Computed values

Compound; Space group; Case; Method; Average volume per atom [A^3/atom]; measured
MgTi2O4; Fd-3m; at 2.5 GPa; r2SCAN meta-GGA; 10.7; -
Sb; Pm-3m; -; SevenNet-0 (machine-learned potential); 30.0; volume 31.55 Å³/atom (diffraction)
GeSiO3; Pm-3m; -; r2SCAN meta-GGA; 9.2; -
Ga; Cmce; -; DFT-LDA; 18.5; volume 19.47 Å³/atom (diffraction)
ordered PtNiGe0.5Si1.5; Pm; (001) plane strained biaxially by -1.6%; PET-OMat-S (machine-learned potential); 13.9; -
CoFePtNi9; P4mm; -; MACE-MPA-0 (machine-learned potential); 11.5; -
In3PAsSb; Cm; -; MS2; 29.4; -
NbMoIr3Co3; Pm; -; DFT (PBE); 13.5; -
Mo3CrN4; P2/m; -; PET-OMat-S (machine-learned potential); 9.6; -
MnFeCoNi; Pmm2; -; DFT (PBEsol); 10.3; -
Fe2CoNi; Pmmm; +1% biaxial strain in the (100) plane; DFT (PBEsol); 10.9; -
NaLaZr2O6; P4/mmm; -; r2SCAN meta-GGA; 13.9; -
Ba2CdGeO5; Pmm2; under an applied pressure of 3 GPa; revPBE; 17.2; -
CaZnSn2; P4/mmm; -; optB88-vdW; 24.6; -
molybdite (MoO3); -; -; DFT-LDA; 11.9; volume 12.69 Å³/atom (diffraction)
MnFeGe2; P21; under uniaxial strain of +1.6% in the [100] direction; DFT (PBE); 13.2; -
HfTi2Nb2N5; R-3m; under uniaxial strain of -1.2% in the [11-20] direction; PET-MAD-S 1.6 (machine-learned potential); 10.4; -
K4HI3; P4/mmm; -; PBE+D3; 40.7; -
ordered Al0.5Ga0.5N; P3m1; -; DFT (PBE); 11.4; -
VPd3Ni2SiGe2; Pm; (001) plane strained biaxially by +2.4%; DFT (PBEsol); 13.6; -
Ba2InSbSe5; Cmc21; -; MACE-MPA-0 (machine-learned potential); 31.3; volume 29.56 Å³/atom (153 K, diffraction)
Ca5ZnO6; P-6m2; (0001) plane strained biaxially by +1.5%; PET-OMat-S (machine-learned potential); 16.4; -
OsRh3B8; Amm2; -; SevenNet-l3i5 (machine-learned potential); 9.3; -
PHF2; P212121; (001) plane strained biaxially by -2.25%; r2SCAN+D3(BJ); 11.7; -